In experiments on unstrained Ba2MgWO6 (complex perovskite, Fm-3m), the static permittivity is 19 (at microwave frequency). PBE predicts that cubic double perovskite Ba$_{2}$MgWO$_{6}$ (-4.5% uniaxial strain along [001]) has an ε$_{s}$ of 26.

r2SCAN gives LiBPbO4 [I-4] (on the lattice of LiBGeO4) an ε$_{s}$ of 11.

In experiments on PbZr0.5Ti0.5O3 (tetragonal perovskite, mainly c-axis oriented, slight rhombohedral content, P4mm), the static permittivity is 250 (film, along c, 300 K, LCR meter). PBE predicts that Pb$_{2}$ZrTiO$_{6}$ [P4mm, #99] has an ε$_{s}$ of 153.

Measurements on Al2O3 (R-3c) find a static permittivity of 9.8 (α, corundum). PBE gives alpha-Al$_{2}$O$_{3}$ [R$\bar{3}$c, #167] an ε$_{s}$ of 11.

When CaCO3 (R-3c) is measured, the static permittivity is 8 (calcite, typical rounded value, at MHz to GHz). PBEsol gives calcite (CaCO$_{3}$) an ε$_{s}$ of 9.

Experimentally, unstrained ZnSe (F-43m) has a static permittivity of 9. PBEsol gives ZnSe (-2% biaxial strain in the (001) plane) (remark: doubtful) an ε$_{s}$ of 10.

PBEsol predicts that RbLaS2 [R-3m, rhombohedral] ([0001] axis strained uniaxially by -0.8%) has an ε$_{s}$ of 12.

PBEsol gives antifluorite Na$_{2}$Se [Fm$\bar{3}$m, #225] an ε$_{s}$ of 7.

PBE+D3(BJ) gives ZnSn$_{3}$O$_{4}$ [I4mm, #107] (-2% uniaxial strain along [001]) an ε$_{s}$ of 17.

PBEsol gives SiGe$_{3}$C$_{4}$ [P$\bar{4}$3m, #215] (-1.5% biaxial strain in the (111) plane) an ε$_{s}$ of 11.

PBE gives Al$_{3}$PAs$_{2}$ [I$\bar{4}$m2, #119] an ε$_{s}$ of 11.

r²SCAN+D3(BJ)-ATM gives Sn$_{3}$Ge$_{3}$N$_{8}$ [Imm2, #44] (remark: doubtful) an ε$_{s}$ of 17.